DFT results

We ran DFT-PBE on cubic perovskite F₃RbZn and found that its formation energy is -2.6 eV per atom.
We ran DFT-PBEsol on GaIn₂N₃ (Immm) and found that its lowest optical phonon at the zone centre (negative if imaginary) is -156.6 cm⁻¹.
When CdGeN2 (R-3m) is calculated with DFT-PBEsol, the density is 8.069 g/cm³, the mean distance to the nearest neighbour is 2.146 Å, the lattice constant a is 3.037 Å, the lattice constant c is 16.46 Å and the mean distance from the Cd site to its 6 nearest neighbours is 2.428 Å.
When InSn (P4/mmm) is calculated with PBE+D3(BJ), the theoretical band gap is 0.0 eV. As measured, InSn (phase not stated) has a band gap of 0 eV (a metal, no gap).
When C₃Nb₂Ta (P3̄m1) is calculated with DFT-r2SCAN, the bulk modulus is 320 GPa.
When Li₂NaSb (Fm3̄m) (pressure: 7.5 GPa) is calculated with DFT-PBEsol (remark: without LO-TO splitting), the highest zone-center phonon frequency is 372 cm⁻¹.
When AlB2-type B₂Nb (P6/mmm) (ε_[112̄0] = -2%, uniaxial) is calculated with DFT-PBEsol, the lowest optical phonon at the zone centre (negative if imaginary) is 420.8 cm⁻¹, the electron-phonon coupling constant λ is 0.676 and the electrons' mean free path at 300 K is 7.712 nm. Experimentally, unstrained B2Nb (P6/mmm) has an electron–phonon coupling constant of 0.36 (polycrystal, by McMillan's formula, McMillan formula from calorimetric Tc and Debye temperature).
We ran DFT (LDA) on rock-salt CsH and found that its bulk modulus is 12 GPa. Experiment gives it a bulk modulus of 8 GPa (NaCl structure).